First-principles data

| Compound | Space group | Case | experiment | Method | Remark | Volume [Å³/atom] |
|---|---|---|---|---|---|---|
| Pb4CdSe5 | I4/mmm | - | - | GFN1-xTB (tight binding) | - | 25.9 |
| Tl8C4Te2SeS | R3m, No. 160 | biaxial ε_∥ = +1%, (11-20) plane | - | DFT-PBEsol | - | 25.3 |
| Hf2NbMoSi4 | Pmmm | - | - | PET-OMAD-S (machine-learned potential) | - | 15.9 |
| titanium disulphide (TiS2) | P42/nmc, No. 137 | at p = 8 GPa | TiS2 (C2/m) at ambient pressure: volume = 39.12 Å³/atom (diffraction) | GFN1-xTB (tight binding) | - | 15.9 |
| W3MoSe8 | P-6m2 | - | - | PBE+D3(BJ) | - | 19.8 |
| TiSF2 | P4/mmm, No. 123 | - | - | DFT-r2SCAN | - | 17.5 |
| rhombohedral KIO3 | R3m | started as R3m | KIO3 (P1): volume = 17.78 Å³/atom (diffraction) | PBE+D3 | - | 18.4 |
| Co5Rh | Pmm2 | - | - | DFT-r2SCAN | - | 11.4 |
| MnCdS2 | P3m1, No. 156 | - | - | DFT (LDA) | not the ground state | 22.3 |
| PdCuAgCo | P3m1, No. 156 | biaxial ε_∥ = +0.8%, (0001) plane | - | SevenNet-l3i5 (machine-learned potential) | - | 15.7 |
| hafnium(IV) oxide (HfO2) | C2/m, No. 12 | - | HfO2 (P21/c): volume = 11.53 Å³/atom (diffraction) | DFT-PBE | - | 14.5 |
| HfGe2SiO8 | Pm | +1.6% biaxial strain in the (001) plane | - | DFT-PBEsol | - | 9.9 |
| HgTe | P63mc | - | HgTe (F-43m): volume = 33.70 Å³/atom (diffraction) | Stillinger-Weber (force field) | - | 33.7 |
| V2Nb8Ge7 | P-31m, No. 162 | - | - | DFT-PBE | - | 16.4 |
| cubic PbHfO3 | Pm-3m | started as Pm-3m | PbHfO3 (Pbam): volume = 14.10 Å³/atom (100 K, diffraction) | rSCAN | - | 13.9 |
| diantimony trisulfide (Sb2S3) | C2/m, No. 12 | - | Sb2S3 (Pnma): volume = 24.38 Å³/atom (293 K, diffraction) | PBE+D3(BJ) | - | 23.8 |
| Ti2HfSr3O9 | P4/mmm, No. 123 | biaxial ε_∥ = +1.6%, (110) plane | - | DFT-r2SCAN | - | 12.9 |
| palladium monoselenide (PdSe) | P42/m, No. 84 | +2% [100] uniaxial strain | unstrained PdSe (P42/mbc): volume = 19.50 Å³/atom (153 K, diffraction) | MACE-MPA-0 (machine-learned potential) | - | 21.0 |
| ZnHg | R-3m, No. 166 | - | - | DFT (LDA) | doubtful: it relaxed to a cell whose proportions differ from the given one's by over 8% | 18.4 |
| Mn3CoFe3 | Cm, No. 8 | biaxial ε_∥ = -1%, (100) plane | - | MEAM (force field) | - | 11.8 |
| V | Im-3m | at 10 GPa | V (Im-3m) at ambient pressure: volume = 13.83 Å³/atom (298 K, diffraction) | PET-MAD-S 1.6 (machine-learned potential) | - | 12.5 |
| V2ZrN3 | I4/mmm, No. 139 | - | - | SevenNet-0 (machine-learned potential) | - | 10.1 |
| chalcopyrite CGSe | - | - | volume = 21.76 Å³/atom (293 K, diffraction) | DFT-PBE | - | 22.7 |
| NbSnH4 | R-3m, No. 166 | - | - | PET-OMat-S (machine-learned potential) | - | 9.1 |